DFT results

| Compound | Space group | Case | Theory | Calculated bandgap [eV] | experiment |
|---|---|---|---|---|---|
| AlSnO2(BO3) | Cmc21 | - | HSE | 4.26 | - |
| Ge2SeS | Pmc21 | - | r2SCAN+D4 | 1.27 | Ge2SeS (alloy, Pnma): band gap = 1.38 eV (polarised absorption and photoreflectance) |
| YGaPb8 | Cmmm | - | r²SCAN | 0.00 | - |
| CdGa24P24S | R3m | non-spin-polarized | r2SCANh | 2.31 | - |
| Ca3Al2Sb4 | Pnnm | - | HSE | 0.59 | - |
| Li2CaSnGeTe3Se | R3m | - | HSEsol | 1.22 | - |
| Cs2MgCl4 | Fd-3m | - | DD-r2SCANH with spin-orbit coupling | 7.97 | - |
| CdZnSb4 | P21/c | - | HSE | 0.94 | - |
| K3SbSeS3 | R3c | - | DD-r2SCANH with spin-orbit coupling | 4.06 | - |
| Hf2Ir5Be2In | P4/mbm | - | r²SCAN | 0.00 | - |
| La(CO3)(NO3) | P-6m2 | - | HSE | 4.16 | - |
| NaGa2(N3)N2 | Cmc21 | start: r²SCAN | GW (G₀W₀@r2SCAN) | 3.81 | - |
| CaPb4Te5 | C2/m | - | DD-RSH-CAM with spin-orbit coupling | 0.70 | - |
| Ca4SbBr5 | I41/amd | - | DD-r2SCANH with spin-orbit coupling | 3.48 | - |
| RbCa2Y3In2Te8 | C2/m | - | HSE | 1.06 | - |
| ScAl2N3 | Pmn21 | - | an optimally tuned hybrid | 4.25 | - |
| LiCuS | F-43m | - | DD-r2SCANH with spin-orbit coupling | 2.58 | LiCuS (phase not stated): optical gap = 2.0 eV (assuming indirect transition, sputtered film, optical transmission and reflection) |
| LiLuPt3Be13 | P3m1 | - | HSE | 0.61 | - |
| HgB2Se2 | P-3m1 | - | r2SCANh | 1.12 | - |
| In2GaSiSe3 | P-3m1 | - | HSE06+D3 | 1.20 | - |
| ZrSnSi2Se6 | P-31c | - | r2SCAN+rVV10 | 1.15 | - |
| KSiH3 (potassium silanide) | Pnma | - | HSEsol | 2.71 | - |
| WSeS (tungsten sulfoselenide) | R3m | - | HSE06+D3 | 1.23 | WSeS (R3m): optical gap = 1.84 eV (film, 1 layer, photoluminescence band centre) |
| SrV2O6 (strontium metavanadate) | C2/m | - | r²SCAN | 2.84 | - |